- Nb3TiCN2 (space group Imm2): DFT-PBEsol formation energy -1.1 eV per atom
- rock-salt ZrN (space group Fm-3m), +6.75% shear strain between [001] and [110]: DFT-PBEsol (remark: doubtful) energy relative to the unstrained cell 18.78 meV/atom
- NaInS2 (space group I-42d): DFT (LDA) (remark: doubtful: it includes the strain energy of another functional's geometry) formation energy -0.9 eV per atom
- SrRuP (space group P4/nmm), -0.8% biaxial strain in the (001) plane: DFT-r2SCAN (remark: without LO-TO splitting) highest zone-center phonon 372 cm⁻¹
- Rb2KPdF6 (space group I4/m): DFT-r2SCAN volume 18 Å³ per atom
- ordered CoPSe0.5S0.5 (space group P21): PBEsol+U static dielectric constant 22
- AlB2N3 (space group Cmc21), +3% biaxial strain in the (001) plane: DFT-PBEsol lowest optical phonon at the zone centre (negative if imaginary) 205.2 cm⁻¹, mean lattice thermal conductivity at 300 K 66.75 W/(m K), mean lattice thermal conductivity at 300 K with a single isotope of each element 68.79 W/(m K)
- Ca2Pt3Sn (space group R-3m): SevenNet-l3i5 (machine-learned potential) shear modulus (Hill average) 35.99 GPa, Young's modulus (Hill average) 97.73 GPa, elastic constant C11 166.7 GPa, elastic constant C12 83.82 GPa, elastic constant C13 85.74 GPa, elastic constant C33 188.8 GPa
- wurtzite GaP (space group P63mc), +3.6% biaxial strain in the (10-10) plane: DFT-HSE06 calculated band gap 1.7 eV; vs experiment: GaP (wurtzite, P63mc): band gap = 2.13 eV (nanostructure, 4 K)
- LaBiO2Se (space group P21/m), +3% uniaxial strain along [001], other dimensions held: DFT-PBEsol static dielectric constant 36
- Rb3K3OSe2 (space group Fmm2): DFT-HSE06 electron effective mass 0.32 electron masses
- Se2Br (space group C2/m): HSE06+D3(BJ) calculated band gap 1.2 eV
- BaNi2Pb2O7 (space group I4/mmm), on the lattice of BaNi2Sn2O7: DFT-r2SCAN magnetic moment 0.3 μB per atom
- Pb2HfNbO6 (space group R3m): HSE03 (remark: doubtful: a missing or small moment may come from starting with too little spin, or none) density of states within about 0.2 eV of the Fermi level 0.422 states/eV per atom
- Cu2HgCl3I (space group P1): B1WC calculated band gap 1.7 eV
- Cs2MgH4 (space group I4/mmm), +1.6% uniaxial strain along [100]: DFT-PBEsol volume 19 Å³ per atom; vs experiment: unstrained Cs2MgH4 (Pnma): volume = 23.59 Å³/atom (diffraction)
- TaRu2Al (space group I-4m2): DFT (LDA) volume 14 Å³ per atom
- LaAuO3 (space group R-3c), on the lattice of LaCuO3: DFT-r2SCAN mean distance to the nearest neighbour 2.041 Å, mean distance from the Au site to its 6 nearest neighbours 1.991 Å
- Be2SnPbPAs3 (space group P1): DFT-HSE06 volume 22 Å³ per atom
- scandium niobate (space group C2/c): DFT-r2SCAN mean distance from the Sc site to its 8 nearest neighbours 2.233 Å
- SrMg2Ti2O7 (space group Imm2), -3% uniaxial strain along [100], other dimensions held: DFT-r2SCAN energy relative to the unstrained cell 10.66 meV/atom, uniaxial stress, positive in tension -10.67 GPa
- barium aluminum niobate (space group Fm-3m): DD-RSH-CAM calculated band gap 5.7 eV
- Ag6InSn (space group Fm-3m): PET-OMat-S (machine-learned potential) bulk modulus 74 GPa
- Pd3FeCu2 (space group P4/mmm): DFT-HSE06 magnetic moment 0.7 μB per atom